Calculated properties

compound; space group; theory; result; experiment
triclinic (PBr3)(POCl3); No. 2; r2SCAN+D4; V/N 29 Å^3/atom; -
B-Ta2O5; No. 15; HSE06 hybrid DFT; "theoretical smallest direct band-gap energy E_g,dir 4.93 eV; theoretical band gap including spin-orbit coupling 4.71 eV; D_calc 8.73 g/cm³; formation energy ΔE_cp relative to the most competing phases 9 meV/atom"; "Ta2O5 (Amm2): band gap 4.0 eV (powder, diffuse reflectance); Ta2O5 (phase not stated): band gap 4.2 eV (300 K); Ta2O5 (β (orthorhombic)): density 8.18 g/cm³ (296 K)"